First-principles data

SevenNet-l3i5 (machine-learned potential) gives Ta3MnLi2O8 [R3m] (+1% [0001] uniaxial strain) a mean atomic volume of 12.0 A^3/atom.

PBE gives TiN [Fm-3m] (at 9 GPa) a mean atomic volume of 9.3 A^3/atom. Measurements on TiN (Fm-3m) at ambient pressure find a volume of 9.49 Å³/atom (diffraction).

PET-OMat-S+D3(BJ) (machine-learned potential) gives BaTiO3 [Amm2] (+0.75% biaxial strain in the (010) plane) a mean atomic volume of 13.3 A^3/atom. As measured, unstrained BaTiO3 (Amm2) has a volume of 12.87 Å³/atom (diffraction).

PBEsol gives Ga4AlP4As [Imm2] (-1.6% biaxial strain in the (001) plane) a mean atomic volume of 20.3 A^3/atom.

PBEsol gives FeMgO2 [R-3m] (under biaxial strain of +0.8% in the (0001) plane) a mean atomic volume of 9.6 A^3/atom.

PBE+D3(BJ) gives ordered Cd0.5Hg0.5S [P3m1] a mean atomic volume of 25.9 A^3/atom.

PBEsol gives GaNi3Li2 [R-3m] (under biaxial strain of +1% in the (10-10) plane) a mean atomic volume of 12.8 A^3/atom.

PBEsol predicts that HfCuSrO4 [I4mm] has a mean atomic volume of 12.1 A^3/atom.

LDA gives willemite-II silicon nitride a mean atomic volume of 9.5 A^3/atom. Experiment gives Si3N4 (P63/m) a volume of 10.39 Å³/atom (200 K, diffraction).

SevenNet-l3i5 (machine-learned potential) predicts that GeWO5 [I4mm] has a mean atomic volume of 16.7 A^3/atom.

MACE-MPA-0 (machine-learned potential) gives Sn2CuAg2Ni3 [Pm] a mean atomic volume of 15.2 A^3/atom.

MACE-MPA-0 (machine-learned potential) gives In2Ti4NO [P-3m1] a mean atomic volume of 14.5 A^3/atom.

PET-OMAD-S (machine-learned potential) gives PTO [I4/mcm] (under an applied pressure of 12 GPa) a mean atomic volume of 11.3 A^3/atom. Measurements on PbTiO3 (P4mm) at ambient pressure find a volume of 12.63 Å³/atom (diffraction).

MACE-MPA-0 (machine-learned potential) gives Zn3Cd2SeTe4 [R3m] (-0.8% [1-100] uniaxial strain) a mean atomic volume of 31.1 A^3/atom.

PBE gives BiTl2SbTe4 [C2/m] (+0.75% [100] uniaxial strain) a mean atomic volume of 35.3 A^3/atom.

MACE-MPA-0+D3(BJ) (machine-learned potential) gives Zr2N2ClBr [Pmm2] (under biaxial strain of +0.8% in the (001) plane) a mean atomic volume of 20.8 A^3/atom.

PBEsol gives Fe3PtCo4 [P4/mmm] a mean atomic volume of 11.5 A^3/atom.

SevenNet-l3i5 (machine-learned potential) predicts that Cd2BeSSe2 [I-4m2] has a mean atomic volume of 24.2 A^3/atom.

PBE predicts that Zn4SeTe3 [R3m] (+1.5% uniaxial strain along [0001]) has a mean atomic volume of 28.3 A^3/atom.

PBEsol gives lead scandium niobate [Amm2] (+1% [100] uniaxial strain) a mean atomic volume of 13.8 A^3/atom.

PBE+D3(BJ) gives TlAuCl4 [C2/m] a mean atomic volume of 26.3 A^3/atom. Experimentally, TlAuCl4 (C2/c) has a volume of 28.26 Å³/atom (diffraction).

EAM (force field) predicts that γ′-Ni3Ti has a mean atomic volume of 12.2 A^3/atom. In the lab, Ni3Ti (P63/mmc) shows a volume of 11.67 Å³/atom (diffraction).

PBE gives Zr3Si3N8 [R3] a mean atomic volume of 12.0 A^3/atom.

r²SCAN gives AgLiC12 [P6/mmm] (remark: doubtful: it relaxed to a cell whose proportions differ from the given one's by over 8%) a mean atomic volume of 11.6 A^3/atom.

vdW-DF-C09 predicts that PbSnBa2O6 [P4/mmm] has a mean atomic volume of 15.4 A^3/atom.

PBE predicts that Sn2CuAg [P3m1] has a mean atomic volume of 21.5 A^3/atom.

LDA predicts that Zn4TeSSe2 [P3m1] has a mean atomic volume of 21.9 A^3/atom.

PBE predicts that Al4CoTa [R-3m] has a mean atomic volume of 16.8 A^3/atom.

PET-OMAD-S (machine-learned potential) gives AlAuK2I6 [P4/mmm] (under an applied pressure of 6 GPa) a mean atomic volume of 31.4 A^3/atom.

PBEsol gives Al3Ga2P2As3 [R3m] (+2% [1-100] uniaxial strain) a mean atomic volume of 22.0 A^3/atom.

MACE-MPA-0 (machine-learned potential) predicts that ordered Hf0.5Zr0.5S2 [P21/m] has a mean atomic volume of 20.6 A^3/atom.

MACE-MPA-0 (machine-learned potential) gives ScBa2TaO6 [Pmm2] a mean atomic volume of 14.5 A^3/atom.